DD-PBE0 predicts that Cd replacing Zn in lithium niobate-type ZnGeO₃ (1 in 8) has a theoretical largest energy gap near the Fermi level of 4.077 eV and a theoretical highest occupied to lowest unoccupied eigenvalue gap of 4.077 eV.
HSE06 predicts that Ir replacing Si in chalcopyrite MgSiP₂ in I4̄2d (1 in 10) has a theoretical largest energy gap near the Fermi level of 0.555 eV, a theoretical highest occupied to lowest unoccupied eigenvalue gap of 0.301 eV, a total magnetization of the cell of 1 μB and a largest local spin magnetic moment μ_spin of 0.349 μB. Measurements on undoped MgSiP2 (chalcopyrite, I-42d) find a band gap of 2.03 eV.
HSE06 gives Rb substituting for K in K2HfH6 in P-62m (1 in 12) a theoretical largest energy gap near the Fermi level of 4.844 eV and a theoretical highest occupied to lowest unoccupied eigenvalue gap of 4.844 eV.
r2SCAN gives Br replacing N in Th3P4-type Zr₃N₄ (1 in 16) a theoretical largest energy gap near the Fermi level of 1.535 eV and a theoretical highest occupied to lowest unoccupied eigenvalue gap of 0.000 eV. Measurements on undoped Zr3N4 (cubic Th3P4 type, I-43d) find a band gap of 1.6 eV (direct; spectroscopy combined with theory, soft X-ray spectroscopy).
GAM predicts that Se substituting for As (site 1 of 3) in GaAl6As7 in R3 (1 in 28) has a theoretical largest energy gap near the Fermi level of 1.743 eV and a theoretical highest occupied to lowest unoccupied eigenvalue gap of 0.000 eV.
PBEsol gives O replacing N (site 1 of 4) in Sn₃Ge₂SiN₈ in R3m (1 in 32) a theoretical largest energy gap near the Fermi level of 0.620 eV and a theoretical highest occupied to lowest unoccupied eigenvalue gap of 0.000 eV.
PBEsol0 predicts that a neutral Sc vacancy defect (next to 5 Br and 1 Ni) in Sc₇NiBr₁₂ in R3̄ (40-atom cell) (remark: doubtful) has a theoretical largest energy gap near the Fermi level of 1.115 eV and a theoretical highest occupied to lowest unoccupied eigenvalue gap of 1.115 eV.
HSE06 gives a neutral P-on-Cu antisite in UCu₂P₂O₁₀ in C2/m (30-atom cell) (remark: doubtful) a theoretical largest energy gap near the Fermi level of 0.960 eV, a total magnetization of the cell of 0.000 μB and a largest local spin magnetic moment μ_spin of 1.059 μB.
HSE06 gives Ga replacing Cd (site 2 of 2) in Cd₂Zn₃Te₅ in Cm (1 in 6) (remark: doubtful: the moment doesn't fit the electron count, so bands are partly filled on this k-mesh) a theoretical largest energy gap near the Fermi level of 1.230 eV, a theoretical highest occupied to lowest unoccupied eigenvalue gap of 0.000 eV, a total magnetization of the cell of 0.750 μB and a largest local spin magnetic moment μ_spin of 0.188 μB. Experimentally, Cd0.4Zn0.6Te (alloy, zinc blende, F-43m) has an optical gap of 1.7 eV (film, direct; thermally evaporated, annealed at 400 C in Ar, UV-VIS-NIR spectroscopy).
DD-r2SCANH predicts that Br replacing P in chalcopyrite ZnSnP₂ in I4̄2d (5% Br) has a theoretical largest energy gap near the Fermi level of 1.120 eV and a theoretical highest occupied to lowest unoccupied eigenvalue gap of 1.120 eV. Measurements on undoped ZnSnP2 (I-42d) find a band gap of 1.45 eV (298 K).
HSE06 gives SiGe in Pmm2 a theoretical largest energy gap near the Fermi level of 1.032 eV and a theoretical highest occupied to lowest unoccupied eigenvalue gap of 1.032 eV. When Si0.5Ge0.5 (alloy, amorphous) is measured, the optical gap is 1.43 eV (film, hydrogenated a-Si,Ge:H, about 50 at.% Ge, magnetron sputtered, Tauc plot).
HSE06 gives Sn₁₁PbSi₂O₁₆ in Pmm2 a theoretical largest energy gap near the Fermi level of 2.120 eV and a theoretical highest occupied to lowest unoccupied eigenvalue gap of 2.120 eV.
HSE06 predicts that a neutral C vacancy defect (site 2 of 3) in BeB₂C₂ in Pmmn (40-atom cell) has a theoretical largest energy gap near the Fermi level of 0.621 eV and a theoretical highest occupied to lowest unoccupied eigenvalue gap of 0.000 eV.
HSE06 gives rhombohedral β-CuCNS a theoretical largest energy gap near the Fermi level of 3.558 eV and a theoretical highest occupied to lowest unoccupied eigenvalue gap of 3.558 eV. As measured, CuCNS (R3m) has an optical gap of 3.6 eV (β, p-type, absorption edge at 345 nm, diffuse reflectance).
r2SCAN+rVV10 gives Ta substituting for Ti in ZrTiSnS6 in P3m1 (1 in 4) (remark: doubtful) a theoretical largest energy gap near the Fermi level of 0.571 eV.
HSE06 predicts that Rb₂K₄Tl₂SeCl₇ in C2/m (close pair) has a theoretical largest energy gap near the Fermi level of 3.083 eV, a theoretical highest occupied to lowest unoccupied eigenvalue gap of 0.995 eV and an energy of the pair relative to the two isolated defects of -0.601 eV.
HSE06 predicts that a neutral Cd vacancy defect (site 3 of 4) in Cd₄ZnSe₂Te₃ in Imm2 (30-atom cell) has a theoretical largest energy gap near the Fermi level of 1.268 eV and a theoretical highest occupied to lowest unoccupied eigenvalue gap of 0.000 eV.
LDA predicts that a neutral P vacancy defect in Y₃PO₃ in P1̄ (28-atom cell) has a theoretical largest energy gap near the Fermi level of 0.354 eV and a theoretical highest occupied to lowest unoccupied eigenvalue gap of 0.000 eV.
r2SCAN+D4+SOC predicts that B7P3As2Sb2 in R3m has a theoretical largest energy gap near the Fermi level of 0.206 eV and a theoretical highest occupied to lowest unoccupied eigenvalue gap of 0.206 eV.
HSE06 predicts that Na2ZnGe2Se6 in Fmmm has a theoretical largest energy gap near the Fermi level of 2.426 eV and a theoretical highest occupied to lowest unoccupied eigenvalue gap of 2.426 eV. Experiment gives Na2ZnGe2Se6 (tetragonal) a band gap of 2.36 eV.
HSE06 gives La₅YO₉ in P31m a theoretical largest energy gap near the Fermi level of 5.282 eV and a theoretical highest occupied to lowest unoccupied eigenvalue gap of 5.282 eV.
HSE06 predicts that cuprite (Cu₂O) has a theoretical largest energy gap near the Fermi level of 2.153 eV and a theoretical highest occupied to lowest unoccupied eigenvalue gap of 2.153 eV. In the lab, Cu2O (Pn-3m) shows a band gap of 2.17 eV (0 K).
DD-PBE0 gives Cs₂CaCd₂S₄ in C2/m a theoretical largest energy gap near the Fermi level of 3.626 eV and a theoretical highest occupied to lowest unoccupied eigenvalue gap of 3.626 eV.
HSE06 gives MgBeSi2As4 in I-4 a theoretical largest energy gap near the Fermi level of 1.817 eV and a theoretical highest occupied to lowest unoccupied eigenvalue gap of 1.817 eV.
B1WC predicts that Na substituting for Al in MgAl2O4 in Cmcm (25% Na) has a theoretical largest energy gap near the Fermi level of 4.358 eV, a theoretical highest occupied to lowest unoccupied eigenvalue gap of 0.000 eV, a total magnetization of the cell of 2 μB and a largest local spin magnetic moment μ_spin of 0.579 μB.
DD-RSH-CAM gives Sb₄O₅Cl₂ in P2₁/c a theoretical largest energy gap near the Fermi level of 4.504 eV and a theoretical highest occupied to lowest unoccupied eigenvalue gap of 4.504 eV. In the lab, it shows a band gap of 3.36 eV (monoclinic, powder, UV-vis diffuse reflectance).
LDA predicts that As replacing N (site 1 of 3) in Ba₅CrN₅ in C2/m (1 in 20) has a theoretical largest energy gap near the Fermi level of 0.410 eV and a theoretical highest occupied to lowest unoccupied eigenvalue gap of 0.048 eV.
PBEsol0 gives a neutral Ir vacancy defect in TiMnIrGe in F4̄3m (32-atom cell) a theoretical largest energy gap near the Fermi level of 0.760 eV, a theoretical highest occupied to lowest unoccupied eigenvalue gap of 0.760 eV, a total magnetization of the cell of 3 μB and a largest local spin magnetic moment μ_spin of 3.970 μB.
r2SCAN gives a neutral Se vacancy defect (7-fold site) in Cs₂SrPb₂Se₄ in C2/m (27-atom cell) a theoretical largest energy gap near the Fermi level of 0.878 eV and a theoretical highest occupied to lowest unoccupied eigenvalue gap of 0.597 eV.
r2SCAN+rVV10 predicts that Nb₃Sb₂Te₅ in I4̄3m has a theoretical largest energy gap near the Fermi level of 1.054 eV and a theoretical highest occupied to lowest unoccupied eigenvalue gap of 1.054 eV.
PBE0 gives PtTe₂ in Pa3̄ (remark: doubtful) a theoretical largest energy gap near the Fermi level of 0.631 eV and a theoretical highest occupied to lowest unoccupied eigenvalue gap of 0.631 eV. In the lab, PtTe2 (1T monolayer, P-3m1) shows a band gap of 0.51 eV (monolayer, film, scanning tunneling spectroscopy).
HSE06 predicts that a neutral Se vacancy defect (site 1 of 3) in Cd₅ZnS₃Se₃ in R3 (24-atom cell) has a theoretical largest energy gap near the Fermi level of 1.935 eV and a theoretical highest occupied to lowest unoccupied eigenvalue gap of 1.935 eV.